DFT results

Crystal  Symmetry  System  Theory  Remark  Mean atomic volume [A^3/atom]  experiment
Ca2Sn4BiSb3  Pm  at 8 GPa  DFT (PBEsol)  -  24.0  -
Mg2CuAlS4  I-42m  -  PET-OMat-S (machine-learned potential)  -  20.8  -
ordered Ba₀.₅Sr₀.₅ZrO₃  P4/mmm  -  PET-OMAD-S (machine-learned potential)  -  14.4  -
LaScWO₆  P312  -  GAM  -  14.3  -
UFe2Ge2  I4/mmm  -  MACE-MPA-0 (machine-learned potential)  -  15.9  -
CrSi  P213  +1.5% biaxial strain in the (111) plane  DFT (PBEsol)  -  12.0  unstrained CrSi (P213): volume = 12.33 Å³/atom (diffraction)
ordered MnAl₀.₅Ga₀.₅  P4/mmm  -  SevenNet-0 (machine-learned potential)  -  13.2  -
D019 WIr₃  -  -  PET-OMat-S (machine-learned potential)  -  14.7  volume = 14.35 Å³/atom (diffraction)
Ba₇In₃O₂  Cmmm  -  HSE06 hybrid DFT  -  33.7  -
Ti₅Au  C2/m  -  DFT (PBEsol)  -  16.2  -
TaAs  I4₁md  +2% uniaxial strain along [100]  DFT (PBEsol)  -  17.1  -
SrPdS  I41md  -  PET-OMat-S (machine-learned potential)  -  22.0  -
CaNaAuGeS4  C2  -  DFT (PBEsol)  -  22.9  -
ordered Mo₂.₅W₀.₅Ru₂  P4/mmm  -  PET-OMat-S (machine-learned potential)  -  15.2  -
Cs₆BiSbSe₆  R3m  -  PET-OMAD-S (machine-learned potential)  -  39.3  -
Mo₇Co₆  R3̄m  +1.5% uniaxial strain along [1-100]  r2SCAN meta-GGA  -  13.0  -
ordered In₀.₅Al₀.₅As  P3m1  -3% biaxial strain in the (11-20) plane  PET-OMAD-S (machine-learned potential)  -  24.6  -
ordered PtSe₀.₅S₀.₅  P4/mmm  -  DFT (PBEsol)  -  16.6  -
ordered Hf₀.₅Ti₂.₅Ge₂  P4/m  -  DFT (PBEsol)  -  16.1  -
Rb₂LiAsF₆  Fm3̄m  -2.4% uniaxial strain along [001]  DFT (PBEsol)  -  14.5  -
Sn₃GeSi₈  Cm  -  r2SCAN meta-GGA  -  25.3  -
C20H20F6O4PS12  P-1  -  r²SCAN+D3(BJ)  -  11.7  volume = 12.20 Å³/atom (293 K, diffraction)
SnTe  F4̄3m  -  r2SCAN meta-GGA  -  46.0  SnTe (Fm-3m): volume = 31.11 Å³/atom (diffraction)
NaNCO  R3m  at 4 GPa  CHGNet 0.3.0 (machine-learned potential)  -  12.6  NaNCO (R3m) at ambient pressure: volume = 13.93 Å³/atom (diffraction)
SrV₁₀O₁₅  Cmce  +2% uniaxial strain along [010]  MACE-MPA-0 (machine-learned potential)  -  11.5  unstrained SrV10O15 (Cmce): volume = 10.29 Å³/atom (diffraction)
Ni₃Fe  I4/mmm  -  HSE06 hybrid DFT  doubtful  11.2  Ni3Fe (Pm-3m): volume = 11.14 Å³/atom (diffraction)
Sr₂YBiO₂Te₃  Cm  +2.4% biaxial strain in the (001) plane  HSE06 hybrid DFT  -  29.0  -
Y₂SnTe₄  Cm  at 1 GPa  DFT (PBEsol)  -  32.4  -
Cu  Fm-3m  -  DFT (PBEsol)  -  11.4  volume = 11.83 Å³/atom (diffraction)
C4H12Cl2CoN20  P4nc  -  HSE06 hybrid DFT  -  10.8  volume = 10.23 Å³/atom (153 K, diffraction)
ordered In₀.₅Al₀.₅P₀.₂₅Sb₀.₇₅  P4̄m2  -  N12  -  29.0  -
Rb2Li2SeTe  P4mm  -  r2SCAN meta-GGA  -  29.5  -